{"compound": "RhAsSe", "space_group": "P2₁3", "system": "at 5 GPa", "method": "PET-OMAD-S (machine-learned potential)", "cell volume per atom [Å³ per atom]": 17}
{"compound": "KSr₂O₆I", "space_group": "R-3", "system": "-0.75% biaxial strain in the (11-20) plane", "method": "r²SCAN", "cell volume per atom [Å³ per atom]": 15}
{"compound": "NbMoN", "space_group": "P31m", "method": "r²SCAN", "cell volume per atom [Å³ per atom]": 13}
{"compound": "Hg₄MgS₄Se", "space_group": "R3m", "method": "r²SCAN+rVV10", "cell volume per atom [Å³ per atom]": 26}
{"compound": "ZrSi2-type HfSi₂", "system": "+1.5% biaxial strain in the (010) plane", "experiment": "unstrained HfSi2 (Cmcm): volume = 16.23 Å³/atom (diffraction)", "method": "HSE", "cell volume per atom [Å³ per atom]": 16}
{"compound": "Li3RhO4", "space_group": "Cmmm", "system": "+2% biaxial strain in the (010) plane", "method": "HSE", "cell volume per atom [Å³ per atom]": 9}
{"compound": "rock-salt TaC", "space_group": "Fm-3m", "experiment": "volume = 11.04 Å³/atom (diffraction)", "method": "SCAN", "cell volume per atom [Å³ per atom]": 11}
{"compound": "Mg₃Cd₂HgS₆", "space_group": "P3m1", "method": "HSE", "cell volume per atom [Å³ per atom]": 24}
{"compound": "PdNiO₂", "space_group": "R-3m", "system": "+1% biaxial strain in the (0001) plane", "method": "r²SCAN-L", "cell volume per atom [Å³ per atom]": 11}
{"compound": "V₃Zn₆AlGa₂", "space_group": "C2/m", "method": "r²SCAN", "cell volume per atom [Å³ per atom]": 14}
{"compound": "Cd4ZnS4Te", "space_group": "I-4m2", "method": "Stillinger-Weber (force field)", "cell volume per atom [Å³ per atom]": 25}
{"compound": "MgHgSeTe", "space_group": "R3m", "method": "BEEF-vdW", "cell volume per atom [Å³ per atom]": 33}
{"compound": "RuNi₃Si₈", "space_group": "Pm-3m", "system": "+1.6% biaxial strain in the (001) plane", "method": "MACE-MPA-0 (machine-learned potential)", "cell volume per atom [Å³ per atom]": 14}
{"compound": "MgSn₅", "space_group": "Cmmm", "method": "HSE", "remark": "doubtful: it relaxed to a cell whose proportions differ from the given one's by over 8%", "cell volume per atom [Å³ per atom]": 26}
{"compound": "Li₂BaMg₂Ga₂", "space_group": "R-3m", "method": "r²SCAN", "cell volume per atom [Å³ per atom]": 24}
{"compound": "LiHg2GaTe4", "space_group": "I-42m", "method": "MACE-MPA-0 (machine-learned potential)", "cell volume per atom [Å³ per atom]": 34}
{"compound": "orthorhombic Bi₂SiO₅", "space_group": "Cmc2₁", "system": "-3% uniaxial strain along [100]", "method": "r²SCAN+D3(BJ)-ATM+SOC", "cell volume per atom [Å³ per atom]": 14}
{"compound": "rutile-type ZrO₂", "space_group": "P4₂/mnm", "system": "+2% biaxial strain in the (001) plane", "experiment": "unstrained ZrO2 (P21/c): volume = 11.72 Å³/atom (diffraction)", "method": "MS-PBEl", "cell volume per atom [Å³ per atom]": 13}
{"compound": "Cd2SnSiP4", "space_group": "I-42m", "method": "SG4", "cell volume per atom [Å³ per atom]": 23}
{"compound": "AlB5P5As", "space_group": "Pm", "system": "-1% uniaxial strain along [010]", "method": "r²SCAN+SOC", "cell volume per atom [Å³ per atom]": 13}
{"compound": "Ga₂AlN₃", "space_group": "P3m1", "system": "+2% uniaxial strain along [0001]", "method": "PET-MAD-S 1.6+D3(BJ) (machine-learned potential)", "cell volume per atom [Å³ per atom]": 11}
{"compound": "TiNbMoGa", "space_group": "Cmm2", "method": "PET-OMAD-S (machine-learned potential)", "cell volume per atom [Å³ per atom]": 16}
{"compound": "TaPtS₃Se", "space_group": "P3m1", "method": "rVV10", "cell volume per atom [Å³ per atom]": 21}
{"compound": "Rb₂Ca₂AsSb", "space_group": "P4mm", "method": "vdW-DF2", "cell volume per atom [Å³ per atom]": 40}